Calculated properties

trigonal Sn$_{2}$Si$_{4}$C$_{5}$Ge in P3m1, No. 156, +2% biaxial strain in the (0001) plane; DFT-r2SCAN (remark: doubtful); density of states within about 0.4 eV of the Fermi level 0.155 states/eV per atom
hexagonal ordered Sn$_{1.5}$Ge$_{0.5}$C in P6$_{3}$mc, No. 186, -2.25% biaxial strain in the (0001) plane; DFT-r2SCAN; density of states within about 0.4 eV of the Fermi level 0.205 states/eV per atom; energy relative to the unstrained cell 13.10 meV/atom; mean in-plane stress, positive in tension -4.784 GPa
Sr2RuSnO6 in #124; DFT-PBE; density of states within about 0.4 eV of the Fermi level 0.332 states/eV per atom; spin polarisation near the Fermi level -59.07 %; largest spin moment on one atom 1.396 μB; energy relative to the I4/m order -3.779 meV/atom
TiMoRu2Si2 in Pmc21, on the lattice of TiMoCo2Si2; DFT-PBEsol; density of states within about 0.4 eV of the Fermi level 0.696 states/eV per atom
monoclinic La$_{4}$Ga$_{2}$N$_{5}$ in C2/m, No. 12; r2SCAN+D4; density of states within about 0.4 eV of the Fermi level 0.094 states/eV per atom
orthorhombic B$_{6}$N$_{5}$As in Amm2, No. 38; GFN1-xTB (tight binding); density of states within about 0.4 eV of the Fermi level 0.106 states/eV per atom
Ta2NS in Amm2; DFT-PBEsol; density of states within about 0.4 eV of the Fermi level 0.436 states/eV per atom
orthorhombic TaMnFe in Amm2, No. 38, -3% uniaxial strain along [100], other dimensions held; DFT-PBEsol; density of states within about 0.4 eV of the Fermi level 1.277 states/eV per atom; spin polarisation near the Fermi level -1.23 %; largest spin moment on one atom 0.301 μB; energy relative to the unstrained cell 16.74 meV/atom; uniaxial stress, positive in tension -14.70 GPa
tetragonal Co$_{3}$Pt$_{2}$Si$_{10}$ in I4/mmm, No. 139; LDA (VWN); density of states within about 0.4 eV of the Fermi level 0.234 states/eV per atom
tetragonal ZnV$_{2}$O$_{4}$; DFT-PBE; density of states within about 0.4 eV of the Fermi level 0.580 states/eV per atom; largest spin moment on one atom 1.452 μB [experiment: ordered moment = 0.65 μB (for V, 1.8 K, neutron powder diffraction)]
orthorhombic ordered Ta$_{0.25}$Nb$_{0.75}$N in Fmm2, No. 42; TPSS; density of states within about 0.4 eV of the Fermi level 0.100 states/eV per atom
Mo3ReS5Se3 in Pm, no. 6, +2% axial strain along [010] at fixed cross-section; GFN1-xTB (tight binding) (remark: doubtful: it relaxed to a cell whose proportions differ from the given one's by over 8%); density of states within about 0.4 eV of the Fermi level 0.232 states/eV per atom; energy relative to the unstrained cell 2.918 meV/atom; uniaxial stress, positive in tension 2.499 GPa
B2NP in P3m1; GFN1-xTB (tight binding); density of states within about 0.4 eV of the Fermi level 0.201 states/eV per atom
tetragonal Pb$_{3}$ZrNb$_{2}$O$_{9}$ in P4mm, No. 99; DFT-PBE; density of states within about 0.4 eV of the Fermi level 0.293 states/eV per atom
trigonal PbSi$_{5}$Ge$_{6}$ in P3m1, No. 156; AM05; density of states within about 0.4 eV of the Fermi level 0.122 states/eV per atom
TaMo3S8 in Imm2, +1% uniaxial strain along [010], other dimensions held; r2SCAN+rVV10; density of states within about 0.4 eV of the Fermi level 0.217 states/eV per atom